DFT results

Q: What does PBEsol give for CoPt₃Cu₂ (P3m1, no. 156) ((112̄0)-plane biaxial strain: -1.5%)?
A: The average volume per atom is 13 Å³/atom.

Task: estimate the r2SCAN result for epsilon-FeSi (P213).
Answer: average volume per atom 11 Å³/atom

Q: What does PBEsol give for InGa₃AlP₅ (R3m, no. 160) ((0001)-plane biaxial strain: +2.25%)?
A: The average volume per atom is 22 Å³/atom.

Task: estimate the GFN1-xTB (tight binding) result for SnSi3CGe3 (Cm).
Answer: average volume per atom 20 Å³/atom

Q: What does PBEsol give for MnCo₄ (R3̄m, no. 166) (remark: doubtful)?
A: The average volume per atom is 10 Å³/atom.

Task: estimate the PBE result for B2 MnV.
Answer: average volume per atom 12 Å³/atom
When it is measured, the volume is 12.19 Å³/atom (diffraction).

Q: What does SevenNet-0 (machine-learned potential) give for Zr₃CN₂ (P3̄m1, no. 164) ((0001)-plane biaxial strain: -1%)?
A: The average volume per atom is 12 Å³/atom.

Task: estimate the SevenNet-l3i5 (machine-learned potential) result for GeC₃O₈ (C2, no. 5).
Answer: average volume per atom 9 Å³/atom

Q: What does GFN1-xTB (tight binding) give for rock-salt AgCl (Fm-3m) (-1.5% uniaxial strain along [001])?
A: The average volume per atom is 22 Å³/atom.
In experiments on unstrained AgCl (Fm-3m), the volume is 21.33 Å³/atom (diffraction).

Q: What does PBEsol give for phosphorus pentaselenide (Fdd2, no. 43) ((100)-plane biaxial strain: +2.4%)?
A: The average volume per atom is 29 Å³/atom.
In experiments on unstrained P2Se5 (P21/c), the volume is 26.97 Å³/atom (295 K, diffraction).

Q: What does CHGNet 0.3.0 (machine-learned potential) give for MnRuO₃ (R3c, no. 161) ((0001)-plane biaxial strain: +1%)?
A: The average volume per atom is 11 Å³/atom.

Task: estimate the PET-OMat-S (machine-learned potential) result for wurtzite cadmium sulfide ((0001)-plane biaxial strain: -1.6%).
Answer: average volume per atom 26 Å³/atom
In experiments on unstrained CdS (P63mc), the volume is 25.12 Å³/atom (diffraction).

Task: estimate the PBE result for NiPd₃Ge₄ (Pm, no. 6).
Answer: average volume per atom 16 Å³/atom

Task: estimate the PET-MAD-S 1.6 (machine-learned potential) result for Ca₂ZnF₆ (Immm, no. 71).
Answer: average volume per atom 12 Å³/atom

Task: estimate the LDA result for ScGa₃O₆ (Cm, no. 8).
Answer: average volume per atom 10 Å³/atom

Q: What does PBEsol give for Mg₃Co₅O₈ (Pm, no. 6) (remark: not the ground state)?
A: The average volume per atom is 11 Å³/atom.

Q: What does LDA give for TiTaNbC3 (P3m1) (+0.75% biaxial strain in the (10-10) plane)?
A: The average volume per atom is 11 Å³/atom.

Q: What does PBE+D3(BJ) give for Ga₂TeSe (P3m1, no. 156) ((0001)-plane biaxial strain: -1.2%)?
A: The average volume per atom is 27 Å³/atom.

Q: What does r2SCAN give for SnGeSiSe₆ (Cc, no. 9)?
A: The average volume per atom is 29 Å³/atom.

Q: What does LDA give for Zn₄WO₇ (F4̄3m, no. 216)?
A: The average volume per atom is 12 Å³/atom.

Q: What does r2SCAN give for Ti₄Co₇Ge₃Si₃ (R3m, no. 160)?
A: The average volume per atom is 12 Å³/atom.

Task: estimate the PBEsol result for double perovskite MgLa₂ZrO₆.
Answer: average volume per atom 13 Å³/atom

Q: What does PBE give for MnGeS₂ (C2/m, no. 12) ((001)-plane biaxial strain: -1.5%)?
A: The average volume per atom is 18 Å³/atom.

Q: What does PET-OMAD-S (machine-learned potential) give for B2 YZn (Pm3̄m, no. 221)?
A: The average volume per atom is 22 Å³/atom.
In experiments on it, the volume is 22.90 Å³/atom (diffraction).